| Formula | Space group | Case | Functional | Remark | Result | observed |
|---|---|---|---|---|---|---|
| wurtzite InSb | P63mc | - | DFT-PBE | without LO-TO splitting | top optical phonon 166 cm-1 | InSb (F-43m): highest zone-centre phonon = 179.5 cm⁻¹ (300 K, THz-TDS and far-FTIR reflectivity) |
| Mn2AsBr | P3m1 | at 4 GPa | DFT-HSE06 | - | theoretical band gap 0.00 eV | - |